{"compound": "hexagonal CaAl2O4", "method": "r2SCAN", "bulk modulus [GPa]": 85}
{"compound": "Be8 C5 Si1", "space_group": "I-4m2", "method": "r2SCAN", "bulk modulus [GPa]": 208}
{"compound": "Mn4GaGe", "space_group": "P4/nmm", "method": "r2SCAN", "bulk modulus [GPa]": 85}
{"compound": "As1 Pa1", "space_group": "Fm-3m", "method": "r2SCAN+rVV10", "bulk modulus [GPa]": 127}
{"compound": "O3 Ti2", "space_group": "C2/m", "expt.": "O3 Ti2 (R-3c): bulk modulus = 206 GPa (powder, synchrotron X-ray diffraction in a diamond anvil cell)", "method": "r2SCAN+U", "bulk modulus [GPa]": 181}
{"compound": "Ag2 F4 Sr1", "space_group": "P4/mmm", "method": "r2SCAN+rVV10", "bulk modulus [GPa]": 81}
{"compound": "Cs3 Pb2 Rb1 Sn2", "space_group": "Ibca", "method": "r2SCAN+rVV10", "bulk modulus [GPa]": 13}
{"compound": "Mn9 N16 Si7", "space_group": "P-4", "method": "r2SCAN", "bulk modulus [GPa]": 187}